First-principles data

Crystal, Space group, System, Method, Remark, Result, measured
orthorhombic Ag3Cu3Sb2, "Pmm2, #25", -, RPBE, doubtful: it includes the strain energy of another functional's geometry, heat of formation 0.19 eV/atom, -
monoclinic PtNiGeSi, "Pm, #6", biaxially strained by +1.2% in the (001) plane, AM05, -, DOS within ~0.2 eV of E_F 0.351 states/eV per atom, -
Cd4SeSTe2, P4/mmm, -, PET-OMat-S (machine-learned potential), without LO-TO splitting, highest optical phonon frequency at Γ 142 cm⁻¹, -
tetragonal TiCu2Al, "P4/mmm, #123", -, EAM (force field), -, compression modulus 82 GPa, -
orthorhombic ZrTi3Si2Ge2, "Pmm2, #25", under an applied pressure of 8 GPa, DFT (PBE), -, volume per atom 15.3 Å³/atom, -
orthorhombic Fe3Co3Pt2, "Pmmm, #47", +2.25% uniaxial strain parallel to [100], rSCAN, -, DOS within ~0.2 eV of E_F 0.761 states/eV per atom; DOS spin polarization near E_F -64.83 %; maximum local spin moment 3.036 Bohr magnetons, -
Li2TaNbS6, R3, -, MACE-MPA-0 (machine-learned potential), -, elastic stiffness c11 53.93 GPa; elastic stiffness c12 39.01 GPa; elastic stiffness c13 25.06 GPa; elastic stiffness c33 86.19 GPa; elastic stiffness c44 -23.49 GPa, -
tetragonal B2AsN, "P-4m2, #115", -, DFT (PBEsol), -, volume per atom 9.5 Å³/atom, -
orthorhombic carborundum, "Imm2, #44", -, DFT-LDA, doubtful, DOS within ~0.2 eV of E_F 0.235 states/eV per atom, -
tetragonal Al2PAs, "P-4m2, #115", -, DFT (PBE), -, calculated E_gap 1.49 eV, -
hexagonal aluminium nitride, "P63/mmc, #194", -, DFT (r2SCAN), -, calculated smallest direct gap 2.981 eV, "AlN (F-43m): smallest direct gap 5.93 eV (film, spectroscopic ellipsometry)"
orthorhombic CoNi3Si8, "Pmmm, #47", biaxially strained by +2% in the (001) plane, PET-OMAD-S (machine-learned potential), -, volume per atom 13.1 Å³/atom, -
tetragonal Sr2HfRuO6, "P4/mmm, #123", -, DFT (PBE), -, heat of formation -2.57 eV/atom, -
orthorhombic perovskite barium metatitanate, -, biaxially strained by +2.4% in the (001) plane, rigid-ion Morse (force field), doubtful, volume per atom 13.3 Å³/atom, unstrained BaTiO3 (Amm2): volume 12.87 Å³/atom (diffraction)
tetragonal SrCaMoWO8, "I-4, #82", biaxially strained by +3% in the (001) plane, DFT (PBE), -, ε_zz (z normal to the (001) plane) -2.369 %, -
rhombohedral MgZn6O7, "R3m, #160", "+3% (0001) biaxial strain, out-of-plane dimension fixed", SevenNet-0+D3(BJ) (machine-learned potential), -, strain-induced change in total energy 19.94 meV/atom; mean biaxial stress (tension positive) 8.300 GPa, -